DFT results

HSE06+D3(BJ) run on Mg2SiO4 [P-3m1], -1.5% biaxial strain in the (10-10) plane finished: calculated smallest direct gap = 6.738 eV; vs experimental value: unstrained Mg2SiO4 (forsterite, Pnma): band gap 8.4 eV (single crystal)
PET-OMAD-S (machine-learned potential) run on wurtzite magnesia, (101̄0)-plane biaxial strain: -1% finished: volume = 12 Å³/atom; vs experimental value: unstrained MgO (Fm-3m): volume 9.34 Å³/atom (diffraction)
HSE06@PBE run on Al₃Ta₃N₈ [P6̄], under 15 GPa pressure finished: calculated band gap = 2.0 eV
vdW-DF-C09 run on PbSi2CGe2 [P3m1], +0.8% biaxial strain in the (0001) plane finished: density of states within about 0.2 eV of the Fermi level = 0.250 states/eV per atom
PBEsol run on PtNiTe₂ [R3m], +1.6% biaxial strain parallel to (0001), zero out-of-plane strain finished: density of states within about 0.2 eV of the Fermi level = 0.518 states/eV per atom, mean Fermi velocity = 6.647 10⁵ m/s, energy relative to the unstrained cell = 6.483 meV/atom, mean in-plane stress, positive in tension = 3.139 GPa
PET-MAD-S 1.6+D3(BJ) (machine-learned potential) run on AuScBr₄ [C2/m] finished: energy of formation = -1.4 eV/atom
SevenNet-0+D3(BJ) (machine-learned potential) run on stannite Cu2HgGeS4 [I-42m], +2.25% biaxial strain in the (001) plane, other dimensions held finished: energy relative to the unstrained cell = 10.30 meV/atom, mean in-plane stress, positive in tension = 3.531 GPa
r2SCAN+D3(BJ)-ATM run on gamma-indium monoselenide finished: lowest optical phonon at the zone centre (negative if imaginary) = 40.40 cm⁻¹
Stillinger-Weber (force field) run on Zn₃HgSTe₃ [Pmm2] finished: shear modulus (Hill average) = 21.19 GPa, Young's modulus (Hill average) = 56.69 GPa
PBEsol run on Y2Hf3C4P [R3m] finished: energy of formation = -0.8 eV/atom
PBEsol run on Mn₃Ni₃Sn₂ [P4mm] finished: density = 9.065 g/cm³, mean distance to the nearest neighbour = 2.608 Å, lattice constant a = 3.760 Å, lattice constant c = 7.492 Å, mean distance from the Ni site to its 12 nearest neighbours = 2.641 Å
PW91 run on NiPd [Pm3̄m], under 1.5 GPa pressure finished: mean Fermi velocity = 3.051 10⁵ m/s, spin polarisation near the Fermi level = -37.17 %, largest spin moment on one atom = 0.640 μB
PET-OMat-S (machine-learned potential) run on Mg₄CdHgO₆ [P2/m] finished: lowest optical phonon at the zone centre (negative if imaginary) = 56.70 cm⁻¹
PBEsol run on NaCoF₄ [Cmmm] finished: longest distance from F to its first shell of neighbours = 2.007 Å
GW (G0W0 from PBE) run on cooperite (platinum monosulfide), (001)-plane biaxial strain: -0.75% finished: calculated smallest direct gap = 1.289 eV; vs experimental value: unstrained PtS (P42/mmc): band gap 0.64 eV (thermal gap)
r2SCAN run on Au₈S [F4̄3m], under 4 GPa pressure finished: lattice constant a = 8.829 Å, density = 15.52 g/cm³, mean distance to the nearest neighbour = 2.592 Å, shortest distance from Au to its first shell of neighbours = 2.203 Å, longest distance from Au to its first shell of neighbours = 3.165 Å, change in volume = -3.478 %
GW (G0W0 from PBE) run on Ga₂AlP₃ [I4̄m2] finished: calculated band gap = 2.2 eV
LDA run on BiCuSeO [P4/nmm] finished: lattice constant a = 3.865 Å, lattice constant c = 8.827 Å, density = 9.256 g/cm³, mean distance to the nearest neighbour = 2.383 Å; vs experimental value: a = 3.926, c = 8.925 Å (tetragonal layered, XRD refinement), density 8.9 g/cm³ (298 K, theoretical density from cell)
PET-OMat-S (machine-learned potential) run on LuSbAs [C2], +3% uniaxial strain along [010], other dimensions held finished: energy relative to the unstrained cell = 9.554 meV/atom, uniaxial stress, positive in tension = 4.002 GPa
PBE+U run on BaNdFe₂O₅ [Pmma] finished: energy of formation = -2.6 eV/atom
PW91 run on Sc₃AlO₆ [Cm] (remark: doubtful: it includes the strain energy of another functional's geometry) finished: energy of formation = -3.4 eV/atom
PBEsol run on face-centered cubic copper (remark: doubtful) finished: bulk modulus = 171 GPa; vs experimental value: bulk modulus 137 GPa (300 K)
PET-OMAD-S (machine-learned potential) run on tungsten triselenide [P4/nmm] finished: volume = 32 Å³/atom
MACE-MPA-0 (machine-learned potential) run on Pt₅InSi [P4/mmm] finished: volume = 16 Å³/atom
PW91 run on In₂GaAlO₆ [P6̄m2] finished: volume = 12 Å³/atom
LDA (VWN) run on CoMn [R-3m], +1.2% shear strain between [11-20] and [0001] (remark: doubtful) finished: net moment = 0.0 μB/atom
LDA run on cubic hafnium dioxide finished: longitudinal speed of sound in a polycrystal = 6.386 km/s, transverse speed of sound in a polycrystal = 3.362 km/s, elastic Debye temperature = 514.0 K; vs experimental value: HfO2 (P21/c): Debye temperature 484 K (polycrystal, from elastic constants, from sonic-resonance elastic moduli)
HSE06@PBE run on SnGeSeTe [Pmn2₁], +2% axial strain in the [001] direction finished: calculated smallest direct gap = 1.016 eV
r2SCAN run on Zr2GeSi3 [C2] finished: density of states within about 0.2 eV of the Fermi level = 0.305 states/eV per atom
rev-vdW-DF2 run on TiMoS₃Se [P3m1], (0001)-plane biaxial strain: +1.5% finished: calculated band gap = 0.0 eV
PET-MAD-S 1.6 (machine-learned potential) run on Ga₃AlSb₄ [Amm2], -2% axial strain in the [010] direction finished: energy relative to the unstrained cell = 2.680 meV/atom, uniaxial stress, positive in tension = -1.513 GPa
PBEsol run on rock-salt tin(II) selenide, (001)-plane biaxial strain: +1% finished: energy relative to the unstrained cell = 2.080 meV/atom, mean in-plane stress, positive in tension = 1.468 GPa